Calculated properties

formula	symmetry	system	functional	result	experimental value
Hg2Cd3Se5	Imm2, #44	-	r2SCAN0	computed minimum direct energy gap 1.541 eV	-
Ca2ZnSb2	C2/m	+2% biaxial strain in the (010) plane	HSE06 hybrid DFT	computed minimum direct energy gap 0.386 eV; energy relative to the unstrained structure 5.876 meV atom⁻¹; mean biaxial stress (tension positive) 1.640 GPa	-
vacancy-ordered double perovskite PtCs2Cl6	Fm-3m, #225	under uniaxial strain of +0.8% in the [110] direction	GW (G₀W₀@r2SCAN)	computed minimum direct energy gap 4.556 eV	unstrained PtCs2Cl6 (Fm-3m): optical gap = 2.16 eV (powder)
LuSiO	R-3m, #166	-	DFT-LDA	computed minimum direct energy gap 1.030 eV	-
Al5As3Se3	Pmm2, #25	0.5 GPa	DD-r2SCANH	computed minimum direct energy gap 2.345 eV	-
ZnPb2S2Se	Cmc21, #36	(001) plane strained biaxially by -0.5%	HSE06 hybrid DFT	computed minimum direct energy gap 2.222 eV	-
Ga2Os	Fddd, #70	-	optB86b-vdW	computed minimum direct energy gap 0.930 eV	-
AlRbP	C2/m, #12	-	DFT-LDA	computed minimum direct energy gap 1.002 eV	-